{"compound": "silica (SiO2)", "space_group": "Fd-3m", "system": "under biaxial strain of -0.5% in the (111) plane", "method": "PET-OMAD-S+D3(BJ) (machine-learned potential)", "mean atomic volume [A^3/atom]": 16.9, "experiment": "unstrained SiO2 (Fd-3m): volume 15.04 Å³/atom (diffraction)"}
{"compound": "TiNiSi", "space_group": "F-43m", "method": "rev-vdW-DF2", "mean atomic volume [A^3/atom]": 14.3, "experiment": "TiNiSi (Pnma): volume 13.19 Å³/atom (diffraction)"}
{"compound": "Sr2TiRuO6", "space_group": "P4/mmm", "system": "-2.4% biaxial strain in the (100) plane", "method": "DFT (PBEsol)", "remark": "doubtful", "mean atomic volume [A^3/atom]": 11.5}
{"compound": "Fe2PtNi", "space_group": "I4/mmm", "method": "EAM (force field)", "mean atomic volume [A^3/atom]": 11.8}
{"compound": "YSc2In3N6", "space_group": "P3m1", "method": "PET-OMAD-S (machine-learned potential)", "mean atomic volume [A^3/atom]": 12.4}
{"compound": "ErVC2", "space_group": "R-3m", "method": "SevenNet-0 (machine-learned potential)", "mean atomic volume [A^3/atom]": 11.8}
{"compound": "TiW2", "space_group": "Cmmm", "system": "under biaxial strain of -0.75% in the (001) plane", "method": "DFT (PBE)", "mean atomic volume [A^3/atom]": 16.0}
{"compound": "MgLu2S4 thiospinel", "system": "under biaxial strain of +3.6% in the (001) plane", "method": "PET-OMat-S (machine-learned potential)", "mean atomic volume [A^3/atom]": 24.2, "experiment": "unstrained MgLu2S4 (Fd-3m): volume 23.44 Å³/atom (diffraction)"}
{"compound": "MgSn3O4", "space_group": "P4mm", "method": "MACE-MPA-0+D3(BJ) (machine-learned potential)", "mean atomic volume [A^3/atom]": 17.7}
{"compound": "matlockite (PbFCl)", "space_group": "P4/nmm", "method": "DFT-LDA", "mean atomic volume [A^3/atom]": 19.2, "experiment": "volume 20.32 Å³/atom (diffraction)"}
{"compound": "YbSi", "space_group": "Cmcm", "system": "ε_[100] = +0.8%, uniaxial", "method": "MACE-MPA-0 (machine-learned potential)", "mean atomic volume [A^3/atom]": 22.8}
{"compound": "PdPt3Te4", "space_group": "Cm", "system": "under biaxial strain of +1% in the (010) plane", "method": "DFT-LDA", "mean atomic volume [A^3/atom]": 22.4}
{"compound": "Mn3Ge", "space_group": "Pm-3m", "method": "PET-OMat-S (machine-learned potential)", "mean atomic volume [A^3/atom]": 12.2}
{"compound": "fluorite-type CoSi2", "space_group": "Fm-3m", "system": "at 4 GPa", "method": "GFN1-xTB (tight binding)", "mean atomic volume [A^3/atom]": 13.4, "experiment": "CoSi2 (Fm-3m) at ambient pressure: volume 12.87 Å³/atom (diffraction)"}
{"compound": "Mg4SnSiO8", "space_group": "F-43m", "method": "MACE-MPA-0 (machine-learned potential)", "mean atomic volume [A^3/atom]": 10.8}
{"compound": "siderite (FeCO3)", "space_group": "R-3c", "system": "no spin", "method": "DFT (PBEsol)", "mean atomic volume [A^3/atom]": 8.0, "experiment": "FeCO3 (R-3c): volume 9.76 Å³/atom (diffraction)"}
{"compound": "Ba3ZrTi2O9", "space_group": "Cmmm", "system": "-1.6% uniaxial strain along [100]", "method": "rigid-ion Morse (force field)", "mean atomic volume [A^3/atom]": 13.4}
{"compound": "PbCd4SeTe4", "space_group": "R3m", "method": "DFT (PBEsol)", "mean atomic volume [A^3/atom]": 35.0}
{"compound": "LaLuO2S", "space_group": "P3m1", "method": "SevenNet-l3i5 (machine-learned potential)", "mean atomic volume [A^3/atom]": 21.6}
{"compound": "fluorite-type LaH2", "space_group": "Fm-3m", "method": "DFT (PBEsol)", "mean atomic volume [A^3/atom]": 14.6, "experiment": "volume 15.00 Å³/atom (diffraction)"}
{"compound": "SnGeSi12", "space_group": "R3m", "system": "under biaxial strain of -1.5% in the (0001) plane", "method": "DFT (PBEsol)", "mean atomic volume [A^3/atom]": 20.6}
{"compound": "AlB3N4", "space_group": "Imm2", "system": "under 3 GPa pressure", "method": "GFN1-xTB (tight binding)", "mean atomic volume [A^3/atom]": 9.9}
{"compound": "Hf4Sn2SiGeO16", "space_group": "P-4m2", "method": "DFT (PBEsol)", "mean atomic volume [A^3/atom]": 12.1}
{"compound": "Hf3Nb2Mo3N8", "space_group": "Pm", "system": "ε_[100] = -1.5%, uniaxial", "method": "PET-OMat-S (machine-learned potential)", "mean atomic volume [A^3/atom]": 11.0}
{"compound": "Dy2Fe15Co2C", "space_group": "C2/m", "method": "DFT (PBE)", "mean atomic volume [A^3/atom]": 12.9}
{"compound": "Hf2ZrTiO8", "space_group": "Pmm2", "method": "DFT (r2SCAN)", "mean atomic volume [A^3/atom]": 10.8}
{"compound": "ilmenite-type magnesium metastannate", "system": "under 2.5 GPa pressure", "method": "DFT (PBE)", "mean atomic volume [A^3/atom]": 11.8}
{"compound": "SnGe2Si2", "space_group": "Cm", "method": "DFT (r2SCAN)", "mean atomic volume [A^3/atom]": 23.8}
{"compound": "zinc-blende mercury(II) oxide", "method": "DFT (PBE)", "mean atomic volume [A^3/atom]": 18.8, "experiment": "HgO (Imm2): volume 16.13 Å³/atom (diffraction)"}
{"compound": "LiMn4O8", "space_group": "R-3m", "system": "-1% uniaxial strain along [0001]", "method": "PET-OMat-S (machine-learned potential)", "mean atomic volume [A^3/atom]": 11.4, "experiment": "unstrained LiMn4O8 (P213): volume 10.42 Å³/atom (293 K, diffraction)"}
{"compound": "AlB2-type niobium diboride", "method": "DFT (PBE)", "mean atomic volume [A^3/atom]": 9.2}
{"compound": "silicon carbide (SiC)", "space_group": "P3m1", "method": "DFT (PBE)", "mean atomic volume [A^3/atom]": 10.5, "experiment": "SiC (R3m): volume 10.36 Å³/atom (diffraction)"}